HfPtBa$_{2}$O$_{6}$ (#225); HSEsol; formation energy: -2.63 eV per atom
CaB$_{2}$O$_{4}$ (#14); HSE; formation energy: -2.80 eV per atom [measured: CaB2O4 (orthorhombic, Pbcn): formation enthalpy -2031 kJ/mol]
NiRbO (#63); r²SCAN; formation energy: -1.02 eV per atom
FeMn$_{5}$C$_{3}$ (#10); r²SCAN; formation energy: -0.03 eV per atom
Y2CuFeO6 (P21/c); r2SCAN+U; formation energy: -2.62 eV per atom
orthorhombic Ta$_{3}$N$_{5}$; GGA-PBE; formation energy: -1.04 eV per atom [measured: formation enthalpy -849.8 kJ/mol (powder, high-temperature oxide melt drop solution calorimetry)]
PbCdRh$_{3}$S$_{2}$ (#166); r²SCAN; formation energy: -0.47 eV per atom
CrMnY$_{2}$O$_{7}$ (#74); r2SCAN+U; formation energy: -2.93 eV per atom